AlBN2 [P-4m2], under biaxial strain of -3.6% in the (001) plane
functional: LDA
calculated min. direct gap: 3.307 eV

bridgmanite (MgSiO3)
functional: mBJ
calculated min. direct gap: 7.329 eV
measured: MgSiO3 (enstatite, Pbca): band gap = 8.8 eV (300 K, normal-incidence specular reflectance)

ZrSn4S8Se2 [P3m1]
functional: PBE+D3(BJ)
calculated min. direct gap: 1.016 eV

rutile TiO2 [P42/mnm], +1.5% biaxial strain in the (100) plane
functional: PBE0
calculated min. direct gap: 4.080 eV
measured: unstrained TiO2 (rutile, P42/mnm): smallest direct gap = 3.2 eV

Pb2MgS2Se [P-3m1], +3% biaxial strain in the (0001) plane
functional: GW (G0W0 from LDA)
calculated min. direct gap: 1.180 eV

BaCl2 [P-3m1]
functional: PBE+D3(BJ)
calculated min. direct gap: 4.995 eV

YScNb2O8 [P2], under biaxial strain of +1.5% in the (001) plane
functional: GLLB-SC
calculated min. direct gap: 6.185 eV

CaF2 [Fm-3m]
functional: HSE06@PBE
calculated min. direct gap: 9.820 eV
measured: smallest direct gap = 12.1 eV (far-UV reflectance)

BiGe2SbS5, 2D sheet, biaxial in-plane strain ε = +1.5%
functional: PW91
calculated min. direct gap: 0.826 eV

In2Al4P3As3 [Cm]
functional: WC
calculated min. direct gap: 1.517 eV

Ga4Al2PAs5 [P3m1]
functional: PBE0
calculated min. direct gap: 2.322 eV

MgHg4S5 [I-4m2]
functional: PBE0
calculated min. direct gap: 1.578 eV